First-principles data

| Crystal | Space group | Functional | Remark | Result | observed |
|---|---|---|---|---|---|
| SiO₂ | I4̄3m | DFT-HSE06 | - | theoretical least direct gap 7.66 eV | SiO2 (P42/mnm): optical gap 8.75 eV (single crystal, 290 K, optical absorption threshold) |
| ordered Mg₂.₅Zn₀.₅As₂ | C2 | DFT-HSE06 | - | theoretical least direct gap 1.08 eV | - |
| Cs₂Ag₂SnTe₄ | Ibam | DFT-HSE06 | - | theoretical least direct gap 1.62 eV | - |
| CuMnSeI | P4/nmm | DFT-r2SCAN | - | theoretical least direct gap 1.75 eV | - |
| Li₅BO₄ | Cmcm | DFT-HSE06 | - | theoretical least direct gap 7.53 eV | - |
| Rb4LiAgO4 | C2/m | DFT-HSE06 | - | theoretical least direct gap 3.17 eV; density 4.81 g/cm³ | - |
| Na2LiAlP2 | P-4m2 | DFT-HSE06 | - | theoretical least direct gap 2.15 eV | - |
| K₃Cu₃PN | R3m | HSEsol | - | theoretical least direct gap 2.18 eV; density 3.50 g/cm³; energy above competing phases 115 meV/atom | - |
| Cs2AgFeF6 | Fm-3m | r2SCAN+U | - | theoretical least direct gap 2.44 eV | - |
| RbLu₂NbO₆ | C2/m | DFT-HSE06 | - | theoretical least direct gap 5.20 eV; density 7.42 g/cm³ | - |
| BaLuHgF₇ | I4mm | DFT-HSE06 | - | theoretical least direct gap 4.90 eV | - |
| CdCrF₄ | P2₁/c | r2SCAN+U | - | theoretical least direct gap 0.80 eV | - |
| LiFeCrF₆ | P4₂nm | r2SCAN+U | - | theoretical least direct gap 2.43 eV | - |
| Li₄OsNbO₇ | P1 | DFT-r2SCAN | - | theoretical least direct gap 1.42 eV | - |
| KBOS | Cmc2₁ | DFT-HSE06 | - | theoretical least direct gap 4.33 eV | - |
| Ag₃F₈ | P2₁/c | r2SCANh | - | theoretical least direct gap 2.02 eV; density 5.29 g/cm³ | - |
| YAlF₆ | P4₁22 | PBE0 | - | theoretical least direct gap 10.24 eV; density 2.46 g/cm³; energy above competing phases 52 meV/atom | - |
| CuAl₂NbN₄ | I4̄ | r2SCANh | - | theoretical least direct gap 3.07 eV; density 4.86 g/cm³; energy above competing phases 137 meV/atom | - |
| Sc₂Hf₅O₁₃ | P1 | DFT-PBE | - | theoretical least direct gap 4.16 eV | - |
| In₃SbSe₃ | R3m | DFT-HSE06 | - | theoretical least direct gap 0.50 eV | - |
| Ca₃InN₃ | P6₃/m | DFT-HSE06 | - | theoretical least direct gap 1.80 eV | - |
| Mg₃O(CN₂)₂ | P3̄m1 | DFT-HSE06 | - | theoretical least direct gap 5.52 eV | - |
| LaB₂O₄Cl | P1̄ | DFT-PBE | - | theoretical least direct gap 4.21 eV | - |
| KBe₂AlF₈ | C2/m | DFT-HSE06 | - | theoretical least direct gap 9.66 eV | - |
| LiOH·2H₂O | Fdd2 | DFT-HSE06 | - | theoretical least direct gap 6.63 eV | - |
| La₂Ti₃O₉ | Cmmm | DFT-HSE06 | - | theoretical least direct gap 3.69 eV | - |
| Pr₂WN₄ | Fd3̄m | DFT-HSE06 | 4f levels left out | theoretical least direct gap 1.17 eV | - |
| NdMnSbO | P4/nmm | DFT-r2SCAN | 4f levels left out | theoretical least direct gap 1.07 eV | - |
| LiCu₃TiS₄ | Fmm2 | DFT-HSE06 | - | theoretical least direct gap 2.79 eV | - |
| Mg2SnSiP4 | I-4 | r2SCANh | - | theoretical least direct gap 2.42 eV; density 2.91 g/cm³; energy above competing phases 5 meV/atom | - |
| Cs₂OsO₅ | P6₃/mmc | DFT-r2SCAN | - | theoretical least direct gap 2.24 eV | - |
| CaAl2Se4 | Cccm | DFT-HSE06 | - | theoretical least direct gap 3.99 eV | - |